Calculated properties

Within HSE06, FeGeO3 (Pmma) (remark: doubtful) is found to have a theoretical band gap of 1.12 eV.
Within PBEsol, RhCuAl4 (P4/mcc) is found to have a volume of 15.2 Å³ per atom.
Within PBEsol, wolframite-type MoNiO4 (P2/c) (+2% biaxial strain in the (010) plane, other dimensions held) (remark: not the ground state; without LO-TO splitting) is found to have a maximum zone-center phonon frequency (no LO-TO splitting) of 762 cm⁻¹. In experiments on unstrained MoNiO4 (P2/c), the highest zone-centre phonon is 852 cm⁻¹ (polycrystal, 295 K, Raman spectroscopy).
Within r²SCAN+rVV10, ZnTi2N MAX phase (-1.2% uniaxial strain along [1-100]) is found to have a volume of 12.8 Å³ per atom.